monoclinic In2AlGaAs4 (indium aluminum gallium arsenide) (Pm), +0.75% biaxial strain parallel to (010)
functional: PBE
lattice parameter a: 6.947 angstrom
b-axis length: 4.181 angstrom
c-axis length: 7.353 angstrom
density: 4.867 g/cm3
mean nearest-neighbour (NN) spacing: 2.539 angstrom
distance from indium to the closest atom in its first coordination shell: 2.643 angstrom

Ba4HfO6 (R-3c), +1.5% uniaxial strain along [0001], other dimensions held
functional: PBEsol
uniaxial stress (tension positive): 2.839 GPa

trigonal intermetallic Ru4Ir (P-3m1), uniaxially strained by -1.5% along [0001]
functional: r²SCAN+rVV10
mean atomic volume: 13.5 Å³ per atom

trigonal ScInAl2As4 (scandium indium aluminum arsenide) (P3m1)
functional: PBEsol
computed minimum vertical band gap: 1.011 eV

trigonal SnSSe (P-3m1), -1.6% biaxial strain parallel to (0001)
functional: GW (G₀W₀@PBEsol)
computed minimum vertical band gap: 1.673 eV

SrCuSb (P63/mmc), +2% uniaxial strain along [0001]
functional: r²SCAN
lattice parameter a: 4.500 angstrom
c-axis length: 9.075 angstrom
density: 5.696 g/cm3
mean nearest-neighbour (NN) spacing: 2.882 angstrom
distance from antimony to the closest atom in its first coordination shell: 2.598 angstrom
maximum first-shell Sb–neighbour separation r_max: 2.598 angstrom
measured: unstrained SrCuSb (P63/mmc): a = 4.52, c = 8.81 Å (single crystal, single-crystal X-ray photographs)

Fe3Si (Fm-3m), on the lattice of Fe3Al
functional: PBEsol
magnetic moment per atom: 1.29 μB per atom
measured: unstrained Fe3Si (D0_3, Fm-3m): saturation moment per atom = 1.27 μB (6.5 K, bulk, prepared at 800 C)

orthorhombic MgZn3S4 (magnesium zinc sulfide) (Pmm2), +2% biaxial strain parallel to (001)
functional: SevenNet-0 (machine-learned potential)
elastic strain energy: 3.994 meV per atom
average in-plane stress (tensile positive): 1.506 GPa

tetragonal Sr4MoFe3O12 (strontium molybdenum iron oxide) (P4/mmm), uniaxially strained by -1.5% along [100]
functional: PET-OMat-S (machine-learned potential)
elastic strain energy: 1.877 meV per atom
uniaxial stress (tension positive): -3.263 GPa

orthorhombic NiAuGe2 (nickel gold germanide) (Pmn2_1)
functional: PBE
remark: doubtful
mean atomic volume: 17.3 Å³ per atom

Mg2ScAl3O8 (R-3m)
functional: MACE-MPA-0 (machine-learned potential)
enthalpy of formation: -3.16 eV atom⁻¹

B2NP (P3m1), +3% uniaxial strain along [0001]
functional: PBEsol
mean strain normal to the load axis: -0.347 %

CdCr2S4 thiospinel, -1% biaxial strain parallel to (001)
functional: HSE06
max. atomic spin moment ms: 2.865 μ_B
measured: unstrained CdCr2S4 (normal cubic spinel, Fd-3m): ordered moment = 3 μB (single crystal, for Cr, 2 K, SQUID magnetometry)

trigonal SrAl2HfO6 (strontium aluminum hafnium oxide) (P-3m1)
functional: rSCAN
remark: doubtful: it includes the strain energy of another functional's geometry
enthalpy of formation: -3.28 eV atom⁻¹

rhombohedral Sn3Si4C3Ge4 (R3m), under 2 GPa
functional: rVV10
mean atomic volume: 18.6 Å³ per atom

orthorhombic MgCd2STe2 (Imm2)
functional: PBE
lattice parameter a: 4.489 angstrom
b-axis length: 4.513 angstrom
c-axis length: 18.72 angstrom
density: 4.697 g/cm3
mean nearest-neighbour (NN) spacing: 2.692 angstrom
distance from magnesium to the closest atom in its first coordination shell: 2.527 angstrom